Simulation summary

We ran a Pourbaix diagram (r2SCAN, with tabulated energies of ions and oxides) on CaNi4Zn2 (P4_2/mnm) (pH: 7) and found that its driving force to decompose in water at pH 7 and 0 V is 0.90 eV per atom, its share of its atoms other than O and H that dissolve or leave as gas at pH 7 and 0 V is 43 % and its volume of the solids with oxygen that it turns into at pH 7 and 0 V, over its own is 0.0.

When Ag2MgF4 (I4/mmm) (gap: HSE06, wavelength: 589, thickness: 500) is calculated with PBE with spin-orbit coupling, by independent particles and with the shift to HSE06's gap, at 589 nm, the refractive index at 589 nm, if that lies below the direct gap with spin-orbit coupling is 1.69 and the birefringence at 589 nm, if that lies below the direct gap with spin-orbit coupling is 0.030.

When BaIr2As2 (I4/mmm) is calculated with r²SCAN, the density is 10.37 g/cm³, the energy above competing phases is -33 meV/atom, the cohesive energy is 5.16 eV/atom and the states at Fermi level is 0.54 per eV per atom.

When aluminum-doped 4H-SiC with a doping concentration of 10^19.3 cm⁻³, grown at 2175 °C, an anion share of 1 and a hydrogen pressure of 10^−1 bar is calculated with HSE06 defect energies in mass action (remark: hydrogen from H2 or its compound with the anion, whichever gives it the lower chemical potential; in holes, at the solubility limit), the log10 of the doping limit per cm³ is 19.33.

When RhPtSb (Pnma) is calculated with r²SCAN, the density is 13.55 g/cm³, the energy above competing phases is 53 meV/atom, the cohesive energy is 4.86 eV/atom and the states at Fermi level is 0.27 per eV per atom.

We ran r²SCAN on the H_{i} defect in Mg3Pd13Sb2 (I4/mmm) and found that its binding energy of one added H atom is 0.17 eV, its volume that one added H atom takes up is 2.6 Å³ and its change of the cell's net moment with one H atom added is 0.00 μB.

We ran GGA-PBE on the (0 0 1) surface plane of La3Si2 (P4/mbm) and found that its surface energy is 0.95 J/m2.

When Y7S8 (Fm-3m) is calculated with r2SCAN+rVV10, the density is 4.39 g/cm³, the energy above competing phases is -4 meV/atom, the cohesive energy is 6.05 eV/atom and the states at Fermi level is 0.31 per eV per atom.

When Ge in Si(001) at −3.5% strain under I at Δμ = −0.5 eV is calculated with VASP (PBE), the surface energy is 0.955 J/m², the mean surface stress is -0.677 N/m, the distance to a phase boundary is 0.16 eV and the segregation energy is -0.156 eV.

When the NiO/MgO/Au(100) system with a NiO overlayer at a strain of −1.5% is calculated with PBE+U, the work function is 4.14 eV, the ordering energy is 71.5 meV, the film's stress is -6.38 N/m and the work of separation is 0.338 J/m².

When Th2N2ICl (P4mm) is calculated with r²SCAN, the energy of formation is -2.21 eV/atom.

When the Pd(100) surface kept at 400 K and dosed with gold at 0.1 ML/s is calculated with GGA-PBE, the terrace barrier is 0.594 eV and the descent barrier is 0.502 eV.